Simulation summary

| Formula | Symmetry | Case | Theory | Calculated energy gap [eV] | measured |
|---|---|---|---|---|---|
| hexagonal WP (tungsten phosphide) | P-6m2 | (11-20) surface plane, 6.4 Å thick | GGA-PBEsol | 0.00 | bulk WP (Pnma): band gap = 0 eV (a metal, no gap) |
| scheelite lanthanum niobate(001) slab | - | 8.8 Å thick | TPSS | 3.97 | bulk LaNbO4 (monoclinic fergusonite, C2/c): band gap = 4.35 eV (powder, UV-vis diffuse reflectance) |
| In2GaP3 | I-4m2 | (100) surface, 4.1 Å film | GGA-PBE | 1.50 | - |
| orthorhombic Pd2LaAs2 | Fmmm | - | r²SCAN | 0.00 | Pd2LaAs2 (ThCr2Si2 type, collapsed tetragonal, I4/mmm): band gap = 0 eV (a metal, no gap) |
| Mo4SOSe3Te3 | Pm | - | GGA-PBE | 0.00 | - |
| InSbSe3 | - | free-standing 2D crystal | HSE | 0.62 | - |
| hexagonal CuLiS | P63/mmc | - | GGA-PBE | 0.76 | CuLiS (phase not stated): optical gap = 2.5 eV (assuming forbidden direct transition, sputtered film, optical transmission and reflection) |
| rhombohedral ZnSnTe2 | R3m | free-standing 2D crystal, thickness 1 layer | LDA | 1.10 | - |